DFT results

CaZrTa2O2N4 (P1); r2SCAN; density 7.82 g/cm³; energy above competing phases 63 meV/atom; cohesive energy 6.91 eV/atom
GdBiFe2O6 (Pm); r2SCAN; shear modulus 58 GPa; Young's modulus 150 GPa
Mg2Ti6Zn (I4/mmm); r2SCAN+rVV10; volume 17.8 Å³ per atom
Ca6CBi2O (110) surface (Fm-3m); r2SCAN; surface energy 0.82 J/m²
KFeAlH6 (010) surface (C2/m), non-spin-polarized; r2SCAN+rVV10; ionization energy 4.64 eV
BaCaTaN3 (C2/c); r2SCAN; calculated band gap 1.97 eV
Ru3OsGa4Al4 (P3_212); r2SCAN; shear modulus 113 GPa; Young's modulus 282 GPa
Ca2Cu3Zn8Al6 (01-12) surface (R-3m); PBEsol; surface energy 1.27 J/m²
NaVO3 (Cc); DD-r2SCANH; excess of the least direct gap over the band gap by DD-r2SCANH 0.05 eV
AsSe (P2_1/c); r2SCAN+rVV10; formation energy -0.09 eV per atom; vs lab value: As4Se4 (monoclinic, P21/c): formation enthalpy = -154 kJ/mol (298.15 K)
Zn3Sn2P4Te (021) surface (F222); r2SCAN+rVV10 (remark: may be polar); surface energy 0.86 J/m²
KF (P6_3/mmc), temperature: 300; Boltzmann equation in PET-MAD, on a structure that the potential relaxed and DFT didn't; share of the lattice thermal conductivity that is tunnelling between modes at 300 K by the Boltzmann equation in a learned potential 3.73 %; share of the heat-carrying phonons' scattering that is by four-phonon collisions at 300 K by the Boltzmann equation in a learned potential 22.8 %; free path beyond which half of the heat is carried at 300 K by the Boltzmann equation in a learned potential 9.3 nm; lattice thermal conductivity along a at 300 K by the Boltzmann equation in a learned potential 5.00 W/(m K); lattice thermal conductivity along b at 300 K by the Boltzmann equation in a learned potential 5.00 W/(m K); lattice thermal conductivity along c at 300 K by the Boltzmann equation in a learned potential 5.05 W/(m K); vs lab value: KF (Fm-3m): thermal conductivity = 6.43 W/(m K) (300 K), thermal conductivity = 7.1 W/(m K) (295 K, experimental value quoted from Sirdeshmukh's Alkali Halides handbook)